Calculated properties

[SCAN] rhombohedral MgZn3O4 [R-3m] (remark: doubtful: it includes the strain energy of another functional's geometry): formation energy = -1.93 eV per atom
[hybrid DFT (HSE06)] Li3Ti3Ir3Sn2Si [Imm2]: calculated E_g = 1.74 eV
[BEEF-vdW] orthorhombic Ca2Fe4B4ON [Cmmm]: magnetization M = 0.41 Bohr magnetons per atom
[r2SCAN+D3(BJ)] monoclinic YHOSe [P2_1/m]: volume = 16.5 A^3/atom
[DFT (r2SCAN)] trigonal LaZrTaO6 [P-31c], lattice fixed to that of LaTiTaO6: softest optical mode frequency at q = 0 (negative if unstable) = 58.11 cm-1, mean high-frequency relative permittivity = 4.223, polarization-averaged long-wavelength refractive index = 2.055, birefringence n_∥ − n_⊥ relative to the optic axis = -0.124
[optB86b-vdW] rock-salt ScS, uniaxially strained by -1.5% along [001] (remark: without LO-TO splitting): highest-frequency Γ mode without LO–TO splitting = 352 cm-1
[PET-OMat-S+D3(BJ) (machine-learned potential)] triclinic GaPSSe3 [P1]: compression modulus = 25 GPa
[WC] tetragonal CsIn4I5 [I4/m] (remark: doubtful: it includes the strain energy of another functional's geometry): formation energy = -0.73 eV per atom
[HSE06+D3(BJ)] rhombohedral MgVI4 [R-3m], uniaxially strained by +3.6% along [11-20]: softest optical mode frequency at q = 0 (negative if unstable) = 20.45 cm-1
[DFT (r2SCAN)] KMgRhCl6 [P312]: ρ_calc = 2.625 g/cm³, ⟨d_NN⟩ = 2.458 Å, cell parameter a = 6.279 Å, length of lattice vector c = 7.022 Å, average K-site bond length (6 nearest neighbors) = 3.133 Å
[PET-MAD-S 1.6 (machine-learned potential)] tetragonal K2MgI4 [I4/mmm]: formation energy = -1.60 eV per atom
[DFT (r2SCAN)] Fe8CoNi3 [C2/m]: calculated E_g = 0.00 eV
[MACE-MPA-0 (machine-learned potential)] hexagonal YNiRh [P-6m2] (remark: without LO-TO splitting): highest-frequency Γ mode without LO–TO splitting = 235 cm-1
[rev-vdW-DF2] rhombohedral YRhF6 [R-3] (remark: doubtful: it relaxed to a cell whose proportions differ from the given one's by over 8%): CBM effective mass = 2.01 m₀
[DFT (PBEsol)] tetragonal FrRbK2OBr2 [I4mm] (remark: doubtful): ε(0) = 8.4
[GAM] In6P3Sb2As [C2/m]: electronic density of states near the Fermi level (within about 0.4 eV) = 0.480 states/eV per atom, energy of mixing ΔE_mix (reference states: In2PSb and In2PAs, both in space group C2/m) = 11.14 meV atom⁻¹
[HSEsol] rhombohedral Co3PtSi4 [R3]: electronic density of states near the Fermi level (within about 0.2 eV) = 0.319 states/eV per atom
[revTPSS] rock-salt InP, uniaxially strained by -0.75% along [111]: volume = 20.5 A^3/atom; vs experiment: unstrained InP (F-43m): volume 25.41 Å³/atom (diffraction)
[DFT (PBEsol)] hexagonal Y3NiZn2Al3 [P-62m]: formation energy = -0.55 eV per atom
[DFT (PBEsol)] tetragonal In3PAs2 [I-4m2] (remark: without LO-TO splitting): highest-frequency Γ mode without LO–TO splitting = 298 cm-1
[AM05] rhombohedral Mg2Pb3 [R-3m]: softest optical mode frequency at q = 0 (negative if unstable) = 14.07 cm-1
[rigid-ion Morse (force field)] cubic Ba3GeO5 [P-43m]: isotropic shear modulus μ (Hill approximation) = 25.37 GPa, Young's modulus E in the Hill approximation = 66.28 GPa, second-order elastic constant C11 = 78.56 GPa, second-order elastic constant C12 = 46.26 GPa, second-order elastic constant C44 = 34.34 GPa, Voigt-Reuss-Hill Poisson ratio ν_VRH = 0.306
[PET-OMAD-S (machine-learned potential)] cubic LaYGaAl [F-43m]: volume = 24.0 A^3/atom
[DFT (r2SCAN)] cubic FrKTiCl6 [F-43m] (remark: without LO-TO splitting): highest-frequency Γ mode without LO–TO splitting = 325 cm-1